Sc6Bi2PS3 (C2/m); PET-OMAD-S (machine-learned potential) (remark: without LO-TO splitting); top optical phonon 321 cm⁻¹
Cd4S2SeTe (I-4); Stillinger-Weber (force field) (remark: without LO-TO splitting); top optical phonon 361 cm⁻¹
AgTiF6 (P-1); HISS (remark: without LO-TO splitting); top optical phonon 683 cm⁻¹
Ca2Zn2GeSn (P-6m2), on the lattice of Sr2Zn2GeSn; DFT (PBEsol) (remark: without LO-TO splitting); top optical phonon 215 cm⁻¹
β-Al2TiO5 (Cmcm), +0.75% biaxial strain in the (100) plane; r2SCAN meta-GGA (remark: without LO-TO splitting); top optical phonon 883 cm⁻¹
SnIn2MgN4 (I-42m); PET-OMat-S (machine-learned potential) (remark: without LO-TO splitting); top optical phonon 591 cm⁻¹
TiSe2 (Pbcn), (001) in-plane biaxial strain of -1.6%; PET-OMAD-S (machine-learned potential) (remark: without LO-TO splitting); top optical phonon 313 cm⁻¹
Mg2C (Fm-3m), -1.5% biaxial strain in the (001) plane; BLYP (remark: without LO-TO splitting); top optical phonon 399 cm⁻¹
Cd4SnTe5 (I4/mmm), on the lattice of Ca4SnTe5; MACE-MPA-0 (machine-learned potential) (remark: without LO-TO splitting); top optical phonon 77 cm⁻¹
orthorhombic ZnGeN2 (Pna21), +2.25% biaxial strain in the (001) plane, other dimensions held; r2SCAN meta-GGA (remark: without LO-TO splitting); top optical phonon 753 cm⁻¹ [experimental value: unstrained ZnGeN2 (Pna21): highest zone-centre phonon = 785.9 cm⁻¹ (single crystal, polarized micro-Raman)]
ZnCu2SiSSe3 (Cm), (001) in-plane biaxial strain of -0.8%; DFT (PBEsol) (remark: without LO-TO splitting); top optical phonon 452 cm⁻¹
Mo2InKO8 (P-3m1); r2SCAN meta-GGA (remark: without LO-TO splitting); top optical phonon 984 cm⁻¹
stannite Cu2ZnGeSe4 (I-42m), -1% biaxial strain in the (001) plane; DFT (PBEsol) (remark: without LO-TO splitting); top optical phonon 264 cm⁻¹
ZnSiO3 (Ibam); r2SCAN meta-GGA (remark: without LO-TO splitting); top optical phonon 1126 cm⁻¹
HgCd2S2Te (Imm2); r2SCAN meta-GGA (remark: without LO-TO splitting); top optical phonon 260 cm⁻¹
Cu3Au-type Pt3Ti, at 12 GPa; MEAM (force field) (remark: without LO-TO splitting); top optical phonon 329 cm⁻¹
AlAgIrNb (F-43m); PET-OMat-S (machine-learned potential) (remark: without LO-TO splitting); top optical phonon 239 cm⁻¹
CuLiAuPSe4 (I-4), +1.5% uniaxial strain parallel to [001]; DFT (PBEsol) (remark: without LO-TO splitting); top optical phonon 379 cm⁻¹
Ba3Bi2 (P-3m1); SevenNet-0 (machine-learned potential) (remark: without LO-TO splitting); top optical phonon 63 cm⁻¹
AcCsSeTe (R3m), -2.4% [0001] uniaxial strain, lateral dimensions fixed; PET-OMat-S (machine-learned potential) (remark: without LO-TO splitting); top optical phonon 125 cm⁻¹
GaLu3C2F4 (Cm); DFT (PBEsol) (remark: without LO-TO splitting); top optical phonon 679 cm⁻¹
CdBa2H6 (Fm-3m), fixed Ba2MgH6 cell; r2SCAN meta-GGA (remark: without LO-TO splitting); top optical phonon 1250 cm⁻¹
InLiS2 (P3m1); DFT (PBEsol) (remark: without LO-TO splitting); top optical phonon 394 cm⁻¹ [experimental value: InLiS2 (Pna21): highest zone-centre phonon = 400.4 cm⁻¹ (single crystal, polarized infrared reflectivity fit)]
cubic InP (F-43m), (110) in-plane biaxial strain of -2%; r2SCAN meta-GGA (remark: without LO-TO splitting); top optical phonon 309 cm⁻¹ [experimental value: unstrained InP (zinc blende (B3), F-43m): highest zone-centre phonon = 306.9 cm⁻¹ (confocal micro-Raman)]